DFT results

In the lab, NiSe2 (Pa-3) shows a formation enthalpy of -115.5 kJ/mol, or -0.399 eV/atom (298.15 K, direct reaction calorimetry).
Task: estimate the DFT-PBE result for pyrite-type NiSe2.
Answer: formation energy from the elements -0.23 eV atom⁻¹

In the lab, BiBrS (Pnma) shows a volume of 26.00 Å³/atom (diffraction).
Q: What does rVV10 give for demicheleite-(Br) (BiBrS)?
A: The average volume per atom is 28.2 A^3/atom.

Measurements on In4Te3 (Pnnm) find a formation enthalpy of -235.5 kJ/mol, or -0.3487 eV/atom (powder, 298.15 K, bomb calorimetry of the reaction with Te to InTe).
Q: What does MS2 give for In4Te3 (Pnnm, No. 58)?
A: The formation energy from the elements is -0.25 eV atom⁻¹.

Experimentally, F2Mg (P42/mnm) has a bulk modulus of 99.63 GPa (rutile, single crystal, 298 K, isothermal, Hill average from single-crystal constants, ultrasonic pulse).
Q: What does PBE+D3 give for rutile F2Mg?
A: The bulk modulus B is 97 GPa.

When Ce2O3 (P321) is measured, the volume is 15.80 Å³/atom (diffraction).
Q: What does vdW-DF-cx give for Ce2O3 (P-3m1, No. 164)?
A: The average volume per atom is 14.9 A^3/atom.

In experiments on IrLi2O3 (C2/m), a = 5.17, b = 8.937, c = 5.123 Å (powder XRD, on the paper's own axes).
Task: estimate the PBE+D3 result for α-IrLi2O3 (C2/m, No. 12).
Answer: unit cell dimension a 4.956 Å, lattice parameter b 8.967 Å, cell length c 5.078 Å and lattice angle β 108.67 °

Task: estimate the hybrid DFT (HSE06) result for FeGdO3 (Pnma, No. 62) (remark: of the electrons alone, at long wavelengths).
Answer: RI 2.26 and birefringence Δn 0.0412

Experiment gives LiNiO4P (Pnma) a volume of 9.81 Å³/atom (diffraction).
Task: estimate the DFT-PBEsol result for LiNiO4P (Pnma, No. 62).
Answer: average volume per atom 9.7 A^3/atom

Measurements on AuEr (Pm-3m) find a = 3.535 Å (diffraction).
Q: What does HSEsol give for AuEr (Pm-3m, No. 221)?
A: The unit cell dimension a is 3.515 Å.

Experimentally, CsGeB3O7 (Pna21) has a volume of 13.69 Å³/atom (293 K, diffraction).
Task: estimate the HSEsol result for CsGeB3O7 (Pna21).
Answer: average volume per atom 13.6 A^3/atom

In the lab, LiSrAlF6 (P-31c) shows a = 5.084, c = 10.21 Å (LiCaAlF6 type).
Q: What does DFT (r2SCAN) give for LiSrAlF6 (P-31c)?
A: The unit cell dimension a is 5.060 Å and the cell length c is 10.295 Å.

Q: What does HSEsol give for forsterite (Mg2O4Si)?
A: The stiffness matrix element C33 is 340 GPa, the stiffness matrix element C44 is 84.6 GPa and the stiffness matrix element C66 is 70.8 GPa.

Q: What does LDA, Reuss's bound, as under hydrostatic pressure give for antigorite m = 17 (H62Mg48O147Si34)?
A: The bulk modulus B is 73 GPa.

Task: estimate the r²SCANh result for Ba2GdInSe5 (Cmc21).
Answer: formation energy from the elements -1.96 eV atom⁻¹

When CdP2Sn (I-42d) is measured, the electronic permittivity is 10 (chalcopyrite, 300 K, unpolarized, infrared).
Task: estimate the DFT-PBEsol result for CdP2Sn chalcopyrite (on the r2SCAN+rVV10 structure) (remark: on the structure from r²SCAN+rVV10).
Answer: high-frequency dielectric constant ε∞ 13.2

Task: estimate the DFT-PBEsol result for NbO6Sr2Y (P21/c, No. 14).
Answer: formation energy from the elements -3.19 eV atom⁻¹

As measured, Fe3Si (Fm-3m) has a C44 of 135 GPa (single crystal, 293 K, ultrasonic).
Task: estimate the r²SCAN+D3 result for gupeiite (Fe3Si).
Answer: stiffness matrix element C33 200 GPa, stiffness matrix element C44 141 GPa and stiffness matrix element C66 141 GPa

Q: What does HSEsol give for defect chalcopyrite CdIn2Te4?
A: The formation energy from the elements is -0.47 eV atom⁻¹.

Measurements on CuI (F-43m) find a static permittivity of 6.5 (experimental value quoted from Hanson et al.).
Task: estimate the hybrid DFT (HSE06) result for γ-CuI (F-43m, No. 216).
Answer: total (electronic + ionic) dielectric constant 6.6

Experimentally, CoCO3 (R-3c) has a formation enthalpy of -713 kJ/mol (298 K).
Q: What does r²SCAN+D3 give for CoCO3 (R-3c) (remark: D3 may have made this false)?
A: The formation energy from the elements is -1.40 eV atom⁻¹.

Q: What does PBE0 give for D022 Ni3V?
A: The μ_spin(V) is 0.00 μB and the μ_spin(Ni) is 0.00 μB.

In the lab, La2S3 (Pnma) shows a = 7.66, b = 4.22, c = 15.95 Å (diffraction, on the paper's own axes).
Q: What does r²SCAN+D4 give for alpha-La2S3?
A: The unit cell dimension a is 7.596 Å, the lattice parameter b is 4.152 Å and the cell length c is 15.860 Å.

Experiment gives Ba(Tb0.5Nb0.5)O3 (alloy, complex perovskite) a static permittivity of 39 (at microwave frequency).
Q: What does RPBE give for Ba2TbNbO6 (I4/m)?
A: The total (electronic + ionic) dielectric constant is 73.0.

In experiments on ZrSnS3 (Pnma), a = 9.188, b = 3.717, c = 13.839 Å (295 K, diffraction, on the paper's own axes).
Task: estimate the BLYP result for ZrSnS3 (Pnma) (remark: it relaxed far from the starting structure).
Answer: unit cell dimension a 11.009 Å, lattice parameter b 3.823 Å and cell length c 15.795 Å